Simulation summary

crystal, symmetry, case, method, remark, result, expt.
rocksalt NbC, -, keeping the NbN lattice, LDA, -, "near-Fermi-level density of states (DOS, window half-width ≈ 0.2 eV) 0.338 states/eV per atom; avg. Fermi velocity vF 8.571 10⁵ m/s", -
fct FePt, -, -, LDA (VWN), -, "near-Fermi-level density of states (DOS, window half-width ≈ 0.2 eV) 0.686 states/eV per atom; avg. Fermi velocity vF 4.850 10⁵ m/s; spin polarization near EF -28.88 %; largest atomic spin magnetic moment 2.811 μB", "ordered moment 2.8 μB (for Fe, by neutron diffraction, on a bulk sample)"
NbTiSi4, Amm2, keeping the HfTiSi4 lattice, GGA-PBEsol, -, "near-Fermi-level density of states (DOS, window half-width ≈ 0.2 eV) 0.460 states/eV per atom", -
Sn4ZnSe5, I4/mmm, at 3 GPa, r²SCAN, doubtful, "near-Fermi-level density of states (DOS, window half-width ≈ 0.2 eV) 0.079 states/eV per atom", -
HgAg3, Pm-3m, keeping the HgTi3 lattice, GGA-PBE, -, "near-Fermi-level density of states (DOS, window half-width ≈ 0.2 eV) 0.256 states/eV per atom; avg. Fermi velocity vF 13.25 10⁵ m/s", -
W2RhCo5, Amm2, ε_biax = +2% in the (100) plane, GGA-PBEsol, -, "near-Fermi-level density of states (DOS, window half-width ≈ 0.2 eV) 0.703 states/eV per atom; spin polarization near EF -17.84 %; largest atomic spin magnetic moment 0.437 μB; average in-plane stress (tensile positive) 10.76 GPa", -
MnRuCo2Pb2, P-3m1, uniaxial [1-100] strain of -0.75%, GGA-PBE, -, "near-Fermi-level density of states (DOS, window half-width ≈ 0.2 eV) 0.578 states/eV per atom; spin polarization near EF 16.44 %; largest atomic spin magnetic moment 3.449 μB; elastic strain energy 0.371 meV per atom; uniaxial stress (tension positive) -0.933 GPa", -
NbW2CN2, P-6m2, uniaxial [0001] strain of -1.2%, LDA, -, "near-Fermi-level density of states (DOS, window half-width ≈ 0.2 eV) 0.273 states/eV per atom; elastic strain energy 3.658 meV per atom; uniaxial stress (tension positive) -9.663 GPa", -